{"compound": "LaGaSe2", "space_group": "Pm, monoclinic", "method": "DD-r2SCANH with spin-orbit coupling", "calculated band gap [eV]": 0.99}
{"compound": "CeNBr", "space_group": "P4/nmm", "method": "HSE06+D3", "calculated band gap [eV]": 2.56}
{"compound": "hexagonal SrAl2O4", "space_group": "P6_3, hexagonal", "method": "hybrid DFT (HSE06)", "calculated band gap [eV]": 5.83, "experiment": "SrAl2O4 (P21): band gap = 6.5 eV"}
{"compound": "ordered GeTe0.8Se0.2", "space_group": "I4/mmm, tetragonal", "method": "r2SCAN+rVV10", "calculated band gap [eV]": 0.08}
{"compound": "SrCu2SiS4", "space_group": "P3121", "method": "hybrid DFT (HSE06)", "calculated band gap [eV]": 3.30, "experiment": "band gap = 3.04 eV (powder, 295 K, diffuse reflectance)"}
{"compound": "BiSbTeSe2", "space_group": "R3m", "method": "hybrid DFT (HSE06)", "calculated band gap [eV]": 0.58, "experiment": "BiSbTeSe2 (tetradymite solid solution, R-3m): band gap = 0.3 eV (77 K, scanning tunneling spectroscopy)"}
{"compound": "ordered In0.25Ga0.75As", "space_group": "P-43m, cubic", "method": "QSGW", "calculated band gap [eV]": 1.27, "experiment": "In0.25Ga0.75As (alloy, F-43m): band gap = 1.18 eV (film, strained on GaAs, optical measurement)"}
{"compound": "SrGaAlS4", "space_group": "P4/nbm, tetragonal", "method": "hybrid DFT (HSE06)", "calculated band gap [eV]": 3.74}
{"compound": "Ba3Sb4", "space_group": "Fdd2", "method": "hybrid DFT (HSE06)", "calculated band gap [eV]": 0.82}
{"compound": "Th5Pd2", "space_group": "C2/c", "method": "DFT (r2SCAN)", "calculated band gap [eV]": 0.00}
{"compound": "Mg2In2Se2S3", "space_group": "P-3m1", "method": "hybrid DFT (HSE06)", "calculated band gap [eV]": 2.35}
{"compound": "Cd4OS3", "space_group": "Pmn2_1, orthorhombic", "method": "hybrid DFT (HSE06)", "calculated band gap [eV]": 1.80}
{"compound": "orthorhombic Bi2S3", "method": "hybrid DFT (HSE06)", "calculated band gap [eV]": 1.98, "experiment": "band gap = 1.3 eV (298 K)"}
{"compound": "SbPO4", "space_group": "P2_1/m, monoclinic", "method": "G0W0 with spin-orbit coupling", "calculated band gap [eV]": 6.26}
{"compound": "RuSb7Te16F48", "space_group": "P1, triclinic", "method": "r2SCAN+rVV10", "calculated band gap [eV]": 0.64}
{"compound": "Cs2SnAs2", "space_group": "Ibam, orthorhombic", "method": "r2SCAN+rVV10", "calculated band gap [eV]": 1.31}